Computed values

With PBEsol, we obtain for AuAlTiSe$_4$ (I-4) an atomic volume of 24.4 Å^3/atom. With MACE-MPA-0 (machine-learned potential), we obtain for YTiNO$_2$ (I2$_1$2$_1$2$_1$) an atomic volume of 11.9 Å^3/atom. With r2SCAN, we obtain for Ba$_6$SiGeO$_2$ (I-42m) (+3% uniaxial strain along [110]) an atomic volume of 31.3 Å^3/atom. Calculations on MgRuO4 (I41/amd) with HSE06 yield an atomic volume of 12.2 Å^3/atom. Calculations on Sb$_4$Se$_3$Te$_3$ (R-3m) with r²SCAN+D3(BJ) yield an atomic volume of 29.7 Å^3/atom. With r2SCAN, we obtain for Sc$_3$Cu$_4$ (I4/mmm) an atomic volume of 16.3 Å^3/atom. Calculations on AgTiSnS$_4$ (Imma) (+1% uniaxial strain along [001]) with PET-OMAD-S (machine-learned potential) yield an atomic volume of 20.7 Å^3/atom. With HISS, we obtain for Y$_2$RuNiGe$_4$ (Amm2) an atomic volume of 18.1 Å^3/atom. With SevenNet-0 (machine-learned potential), we obtain for Fe$_2$Co$_3$Ni$_4$ (C2/m) an atomic volume of 11.0 Å^3/atom. With rev-vdW-DF2, we obtain for InAlSe$_3$ (Cmc2$_1$) (+1.5% biaxial strain in the (010) plane) an atomic volume of 26.5 Å^3/atom. Calculations on Cu6TaVTe8 (P-4m2) with r2SCAN yield an atomic volume of 26.1 Å^3/atom. With PET-OMat-S (machine-learned potential), we obtain for Nb$_2$Co$_3$Ir (R-3m) an atomic volume of 13.6 Å^3/atom. Calculations on CdHg3Zn4Se8 (P3m1) (+1.6% biaxial strain in the (10-10) plane) with MACE-MPA-0 (machine-learned potential) yield an atomic volume of 27.5 Å^3/atom. With SCAN+rVV10, we obtain for YMnNiP2 (I-4m2) an atomic volume of 13.8 Å^3/atom. With r2SCAN, we obtain for FeMg2Al3Ga3 (P-62m) an atomic volume of 16.9 Å^3/atom. With PBEsol, we obtain for Sr2CN2H2 (P-3m1) an atomic volume of 16.6 Å^3/atom. Calculations on La$_4$NiO$_8$ (Cmmm) with CHGNet 0.3.0+D3(BJ) (machine-learned potential) yield an atomic volume of 13.6 Å^3/atom. With AM05, we obtain for Ni2AuIn (P4/mmm) an atomic volume of 14.1 Å^3/atom. With r2SCAN, we obtain for ScGa$_2$AlN$_4$ (I-4) an atomic volume of 11.9 Å^3/atom. With r2SCAN, we obtain for Ru$_6$Ag$_6$CuNi$_3$ (Fmm2) an atomic volume of 14.2 Å^3/atom. Calculations on CaSc$_2$TiP$_4$ (P2/m) with r2SCAN yield an atomic volume of 19.1 Å^3/atom. Measurements on unstrained TiNi2Ga (Fm-3m) find a volume of 12.71 Å³/atom (diffraction). With MS1, we obtain for TiNi2Ga (P4/mmm) (-1.6% biaxial strain in the (001) plane) an atomic volume of 12.5 Å^3/atom. With SevenNet-l3i5 (machine-learned potential), we obtain for TaGeSe2 (P63/mmc) an atomic volume of 22.2 Å^3/atom. Calculations on Ru$_2$TaVO$_8$ (Imm2) (+1.2% biaxial strain in the (010) plane) with PBEsol yield an atomic volume of 10.6 Å^3/atom. Calculations on Pb$_6$S$_2$SeTe$_3$ (Pmmm) with r2SCAN yield an atomic volume of 31.5 Å^3/atom. With HSE06, we obtain for Lu$_3$CAs (Cmcm) an atomic volume of 20.2 Å^3/atom. In experiments on unstrained CdSe (P63mc), the volume is 28.05 Å³/atom (diffraction). Calculations on CdSe (P42/mnm) (+1.5% biaxial strain in the (100) plane) with Stillinger-Weber (force field) yield an atomic volume of 30.6 Å^3/atom. Calculations on Na$_2$AgTlF$_6$ (R3) with PBEsol yield an atomic volume of 15.1 Å^3/atom. With r2SCAN, we obtain for RbAg$_2$TlSe$_2$ (Pmma) an atomic volume of 28.1 Å^3/atom. With PET-OMat-S (machine-learned potential), we obtain for CaLaGaGe (Amm2) an atomic volume of 26.8 Å^3/atom. Calculations on Be2Cl3I (Cm) with HSE06+D3 yield an atomic volume of 28.1 Å^3/atom. Calculations on Cu$_2$AlBS$_4$ (C2) with r2SCAN yield an atomic volume of 16.1 Å^3/atom.